Calculated properties

Task: estimate the r2SCAN+rVV10 result for a sheet of HfTi2Se6 (P-31m) (1 layer) (remark: doubtful: the gap is so narrow that the bands may be crossed or inverted).
Answer: calculated band gap 0.1 eV

Task: estimate the HSE06 hybrid DFT result for Sc3HfZr2Ru3Ir3 (Imm2).
Answer: calculated band gap 0.0 eV

Task: estimate the HSE06 hybrid DFT result for GeS (germanium monosulfide) (No. 156).
Answer: calculated band gap 1.1 eV
Experimentally, GeS (Pnma) has a band gap of 1.59 eV (single crystal, room-temperature absorption).

Task: estimate the HSE06 hybrid DFT result for BaAuGe (No. 187).
Answer: calculated band gap 0.0 eV

Task: estimate the GGA-PBEsol result for TiVW(100) (No. 129) (7.7 Å film).
Answer: calculated band gap 0.0 eV

Q: What does GGA-PBEsol give for TiV2NiSi2(11-20) (No. 166) (5.5 Å film)?
A: The calculated band gap is 0.0 eV.

Task: estimate the r2SCAN+rVV10 result for BaNi3 (No. 166).
Answer: calculated band gap 0.0 eV

Q: What does HSE06 hybrid DFT give for the (001) surface of AlP (P42/mnm) (7.8 Å film)?
A: The calculated band gap is 2.8 eV.
Measurements on bulk AlP (zincblende, F-43m) find a band gap of 2.43 eV (300 K, indirect).

Q: What does HSE06 hybrid DFT give for Ag2CdGeS4(100) (No. 121) (11.2 Å film)?
A: The calculated band gap is 1.9 eV.
Measurements on bulk Ag2CdGeS4 (Pna21) find a band gap of 2.32 eV (UV/vis/NIR diffuse reflectance).

Q: What does HSE06 hybrid DFT give for PtPd5 (No. 12)?
A: The calculated band gap is 0.0 eV.

Task: estimate the r2SCAN+rVV10 result for Ag2Al (C2/c).
Answer: calculated band gap 0.0 eV

Task: estimate the vdW-DF-cx result for RuIr5Ga4(101) (No. 123) (11.2 Å film).
Answer: calculated band gap 0.0 eV

Task: estimate the r2SCAN+D3(BJ)-ATM result for AgP3O8(110) (No. 12) (4.1 Å film).
Answer: calculated band gap 3.7 eV

Task: estimate the HSE06 hybrid DFT result for the (001) surface of SrMg2Ag (Cmcm) (4.2 Å film).
Answer: calculated band gap 0.0 eV

Q: What does rev-vdW-DF2 give for Ti4Nb4Rh (I4/mmm)?
A: The calculated band gap is 0.0 eV.

Task: estimate the HSE06 hybrid DFT result for BaPt4Al4(101) (No. 87) (8.2 Å film).
Answer: calculated band gap 0.0 eV

Task: estimate the HSE06 hybrid DFT result for LiMgWPd9 (No. 139).
Answer: calculated band gap 0.0 eV

Q: What does HISS give for the (11-20) surface of Ba4N2HBr (R-3m) (10.0 Å film)?
A: The calculated band gap is 1.7 eV.

Q: What does HISS give for the (010) surface of CaYO2Cl (C2/m) (7.9 Å film)?
A: The calculated band gap is 5.5 eV.

Task: estimate the DFT-LDA result for CoPt (No. 141).
Answer: calculated band gap 0.0 eV
When CoPt (phase not stated) is measured, the band gap is 0 eV (metallic, no gap).

Task: estimate the r2SCAN meta-GGA result for the (110) surface of TiTaNbRh (P4mm) (9.0 Å film).
Answer: calculated band gap 0.0 eV

Task: estimate the GGA-PBEsol result for a (010) film of Mg2PtAg3O6 (about 14 Å thick ({11-20} on the underlying hexagonal axes)).
Answer: calculated band gap 0.0 eV

Task: estimate the GGA-PBEsol result for MgCu5 (No. 155).
Answer: calculated band gap 0.0 eV

Q: What does vdW-DF2 give for Ga2SeS (Imm2)?
A: The calculated band gap is 1.3 eV.